Simulation summary

Formula, Symmetry, Case, Method, Remark, Result, experiment
Li2CuGaP2, "P-4m2, no. 115", -, r²SCAN+rVV10, -, density ρ 3.94 g/cm³; signed distance to the hull of all other phases (positive above) 45 meV per atom; cohesive energy of the solid 3.46 eV/atom, -
tavorite LiV(PO4)F, -, -, DFT-r2SCAN, -, density ρ 3.28 g/cm³; signed distance to the hull of all other phases (positive above) -13 meV per atom; cohesive energy of the solid 5.45 eV/atom, -
RbLuO2, "R-3m, no. 166", -, DFT-HSE06, -, cell volume per atom 16.4 Å³ per atom, volume 15.98 Å³/atom (diffraction)
Ga(SO4)F, "C2/c, no. 15", -, r²SCAN+rVV10, -, net spin moment 0.00 μ_B/atom, -
Cs2HgTa2O7, "Imm2, no. 44", -, DFT-r2SCAN, -, cell volume per atom 16.3 Å³ per atom, -
BeO, P42/mnm, -, DFT-r2SCAN, -, net spin moment 0.00 μ_B/atom, -
CsSrF3, "Pnma, no. 62", -, DFT-HSE06, -, calculated energy gap 8.48 eV, -
C15 CaNi2, "Fd-3m, no. 227", -, DFT-PBE, -, density ρ 5.61 g/cm³; signed distance to the hull of all other phases (positive above) -34 meV per atom; cohesive energy of the solid 4.00 eV/atom; total DOS at the Fermi energy 1.08 per eV per atom, -
CuPtO2, "I4122, no. 98", -, DFT-r2SCAN, -, current spin polarization along the optimal direction 0.0 %; largest altermagnetic band splitting 0.00 eV; mean altermagnetic spin-splitting energy ⟨ΔE⟩ 0.000 eV; energy by which the lowest altermagnetic ordering is favored over its best non-AM competitor -6.5 meV per magnetic atom, -
rock salt TlCl, -, -, DFT-HSE06, -, calculated energy gap 3.02 eV, "TlCl (Pm-3m): band gap 3.2 eV (single crystal, luminescence excitation spectra)"
Rh2IrPt, R3m, -, DFT-r2SCAN, -, cell volume per atom 14.3 Å³ per atom, -
Li3Nd2ErSe2S4(0001) surface, "P-3m1, no. 164", different surface termination, DFT-r2SCAN, may be polar, specific surface energy 1.02 J/m2, -
Nb2I5Br3, "P1, no. 1", "gap: HSE06, wavelength: 589, thickness: 500", r²SCAN+D4, -, calculated Kane energy at the minimum direct band gap 0.00 eV, -
LiAgMnS2, "I212121, no. 24", -, DFT-HSE06, from a coarse k-mesh, mean altermagnetic spin-splitting energy calculated with the HSE06 hybrid functional 0.047 eV, -
BaSO4, "F-43m, no. 216", -, DFT-PBE, -, calculated minimum direct energy gap 4.50 eV, -
PdTa2S6, C2/m, -, DFT-PBEsol, -, density ρ 6.76 g/cm³; total DOS at the Fermi energy 0.05 per eV per atom, -
LiGe2VO6, "C2/c, no. 15", -, r²SCAN+U, -, density ρ 4.61 g/cm³; signed distance to the hull of all other phases (positive above) -8 meV per atom, -
AgAuF4, I4/mcm, -, DFT-r2SCAN, -, density ρ 7.17 g/cm³; signed distance to the hull of all other phases (positive above) -87 meV per atom; cohesive energy of the solid 2.93 eV/atom, -
Mn3CuC, Pm-3m, -, DFT-r2SCAN, -, maximum atomic magnetic moment μ_max 3.10 μ_B; μ_0M_s 0.00 T; absolute value of the spin polarization at EF 0.0 %; energy of the lowest non-ferromagnetic order relative to the ferromagnetic state -4.8 meV per magnetic atom, -
Ca3N2, "P-3m1, no. 164", -, DFT-r2SCAN, -, electronic contribution to the dielectric constant from r2SCAN 5.58, -
Cr2IrN, "P-6m2, no. 187", -, DFT-r2SCAN, -, energy of the lowest non-ferromagnetic order relative to the ferromagnetic state -281 meV per magnetic atom, -
solid hydrogen peroxide (H2O2), -, compare: mixture, PBE against the same mixture, -, ΔE_PBE vs. competing-phase mixture 268 meV per atom, -
Eu3(PO4)2, "R-3m, no. 166", -, DFT-r2SCAN, -, density ρ 6.47 g/cm³; signed distance to the hull of all other phases (positive above) 20 meV per atom; cohesive energy of the solid 5.86 eV/atom, -
LiCaZr2F11, P1, -, DFT-r2SCAN, -, formation energy per atom -3.96 eV/atom, -